Q: What does PBE+D3(BJ) give for CsRbO2 in Imm2?
A: The harmonic average of the effective mass of holes over crystal directions is 1.986 m₀ and the ΔH_mix relative to CsO (Immm) and RbO (Immm) is 6.540 meV per atom.

Task: estimate the PW91 result for the wurtzite cadmium telluride (10-10) surface in No. 186 (8.1-Å-thick slab).
Answer: theoretical minimum direct energy gap 1.430 eV
In the lab, CdTe (P63mc) shows a band gap of 1.47 eV (film, UV-Vis absorption).

Task: estimate the MACE-MPA-0+D3(BJ) (machine-learned potential) result for a sheet of WSeTe in No. 160 (4 monolayers).
Answer: cleaving energy 0.69 J m-2

Q: What does HSE06@PBE give for Cd3HgSTe2Se in No. 8?
A: The theoretical E_g is 0.87 eV.